Calculated properties

Task: estimate the r2SCAN shifted to the HSE06 gap result for Y5Pa2O12 [C2/m].
Answer: long-wavelength refractive index 2.09, optical permittivity ε_opt 4.38, index of refraction at 589 nm 1.73, birefringence Δn at long wavelengths 0.315, birefringence at 589 nm 0.664 and photon energy hν at the 1 per micron onset of direct absorption 1.67 eV

Q: What does r²SCAN give for tetragonal MnNi5S [P4/mmm]?
A: The elastic modulus c11 is 259 GPa, the elastic modulus c12 is 153 GPa, the elastic modulus c13 is 132 GPa, the elastic modulus c33 is 248 GPa, the elastic modulus c44 is 86.7 GPa and the elastic modulus c66 is 121 GPa.

Q: What does r2SCAN+rVV10 give for monoclinic Cs4CuSb2Cl12 [C2/m]?
A: The electron density-of-states effective mass is 1.9 m₀, the 300 K effective density of conduction-band states NC is 6.4e+19 per cm³, the energy separation to the next conduction band of the same spin is 2.35 eV, the effective mass of holes is 1.1 m₀, the effective hole mass for density of states calculations is 2.3 m₀ and the 300 K effective density of valence-band states NV is 8.6e+19 per cm³.

Q: What does r²SCAN give for hexagonal Mg7Zn3 [P63mc]?
A: The unscreened plasma energy of the conduction electrons is 4.56 eV, the lowest bare plasma energy over all polarisations is 4.39 eV, the position of the lowest plasmon resonance is 11.33 eV, the Q_LSP (−ε′/ε″) at 633 nm is 1.5, the fraction of incident sunlight absorbed by an opaque specimen is 17 % and the visible transmittance T_vis at a film thickness of 10 nm is 18 %.

Q: What does r2SCAN+U+rVV10 give for C4H14Br2N2NiO6 [P21/c]?
A: The number of 2p electrons per carbon atom in filled states is 2.3, the occupied C 2p band center relative to the valence band maximum is -5.75 eV, the number of 2p electrons per oxygen atom in filled states is 4.8, the occupied O 2p band center relative to the valence band maximum is -3.70 eV, the number of 4p electrons per bromine atom in filled states is 5.7 and the occupied Br 4p band center relative to the valence band maximum is -0.80 eV.

Q: What does r2SCAN+U+rVV10 give for trigonal MoCl4 (molybdenum tetrachloride) [P-31m]?
A: The electric field gradient (EFG) Vzz at molybdenum nuclei is -8.75 ×10²¹ V/m², the quadrupole asymmetry parameter for molybdenum is 0.41, the magnitude of the Mo quadrupole coupling constant is 4.66 MHz and the Mo NQR frequency ν_NQR (highest line) is 1.35 MHz.

Q: What does r²SCAN give for Y4NiB14 [P4/mnc]?
A: The CIELAB lightness is 72, the CIELAB a* (+ red, − green) is -1, the CIELAB b* (+ yellow, − blue) is 11 and the C*ab is 11.

Q: What does r2SCAN+rVV10 give for trigonal CsPbHoCl6 [P312]?
A: The ⟨V_Bader⟩(Cs) is 39.8 Å³, the ⟨V_Bader⟩(Pb) is 24.5 Å³, the ⟨V_Bader⟩(Ho) is 14.7 Å³ and the ⟨V_Bader⟩(Cl) is 36.1 Å³.

Task: estimate the r2SCAN+rVV10 result for monoclinic Li3ZrCl7 [Cm].
Answer: electron effective mass along a direction 5° from [10−1] 5.7 m₀, electron effective mass along a direction 31° from the reciprocal axis c* 6.5 m₀ and me*[010] 8.3 m₀

Q: What does r²SCAN give for Dy2Hf2Mo7O28 [C2/c]?
A: The volume is 16.7 Å3/atom.
In experiments on it, the volume is 16.45 Å³/atom (diffraction).

Task: estimate the r2SCAN+rVV10 shifted to the HSE06 gap result for trigonal Hg3ZrO2F6 [P-3m1].
Answer: long-wavelength refractive index 1.71, optical permittivity ε_opt 2.91, index of refraction at 589 nm 1.73, birefringence Δn at long wavelengths 0.141, birefringence at 589 nm 0.157 and Abbe no. 34

Task: estimate the r²SCAN result for ScMg5Pt6 [Cmmm].
Answer: ⟨V_Bader⟩(Sc) 9.5 Å³, ⟨V_Bader⟩(Mg) 5.2 Å³ and ⟨V_Bader⟩(Pt) 25.7 Å³

Task: estimate the r2SCAN+U result for monoclinic Li2VF5 [C2/c].
Answer: energy above hull (E_hull) 2 meV per atom and ρ 3.18 g/cm^3

Q: What does r²SCAN give for trigonal NaYCu2Sb2 [P-3m1]?
A: The shortest Cu–Sb bond length is 2.54 Å, the shortest Y–Cu bond length is 3.11 Å and the shortest Na–Sb bond length is 3.34 Å.

Task: estimate the r2SCAN+rVV10 shifted to the HSE06 gap result for monoclinic GeHF5 [Cc].
Answer: refractive index at 589 nm normal to the bc plane 1.36, RI at 589 nm (along b) 1.37 and RI at 589 nm (along c) 1.39

Task: estimate the r2SCAN+rVV10 result for La4BiPS2 [P2/m].
Answer: volume 28.5 Å3/atom